compound & space group & method & remark & ΔH$_f$ [eV per atom] & observed \\
\hline
Y$_3$InN$_4$ & Pm-3m & PET-MAD-S 1.6 (machine-learned potential) & - & -1.49 & - \\
rock-salt lutetium monosulfide & Fm-3m & PBE+D3(BJ) & - & -2.07 & formation enthalpy -416.6 kJ/mol (powder, 298 K, Knudsen effusion mass spectrometry with Gibbs-Duhem integration) \\
Au$_2$In & I4/mmm & MACE-MPA-0 (machine-learned potential) & - & -0.16 & - \\
VPt3 & Pm-3m & SevenNet-l3i5 (machine-learned potential) & - & -0.45 & VPt3 (I4/mmm): formation enthalpy -0.284 eV/atom (direct synthesis calorimetry at 1473 K) \\
Na$_2$CrGeO$_5$ & P2$_1$2$_1$2 & PBE+U & - & -2.06 & - \\
PtSn4-type IrSn$_4$ & - & PBEsol & - & -0.25 & - \\
Ni$_2$PAsS$_2$ & P2$_1$ & PBEsol & doubtful: it includes the strain energy of another functional's geometry & -0.44 & - \\
Ga4AlSb5 & R3m & PET-MAD-S 1.6 (machine-learned potential) & - & -0.24 & - \\
MoRuSi & F-43m & PET-OMat-S (machine-learned potential) & - & -0.22 & - \\
Au$_5$Hg & P3m1 & PET-OMAD-S (machine-learned potential) & - & 0.03 & - \\
Ba3Au2O6 & I4/mmm & PBEsol & - & -1.51 & - \\
NbZrC & P3m1 & PBE & - & -0.56 & - \\
SrPbZr$_2$O$_6$ & Pmm2 & PBEsol & doubtful: it includes the strain energy of another functional's geometry & -2.94 & - \\
Ca2TiSnO6 & P4/mmm & r2SCAN & - & -2.89 & - \\
BaAl$_2$TiO$_6$ & P2$_1$/m & PBEsol & - & -2.84 & - \\
NbZrAlN$_3$ & I4mm & r2SCAN & doubtful: it includes the strain energy of another functional's geometry & -1.39 & - \\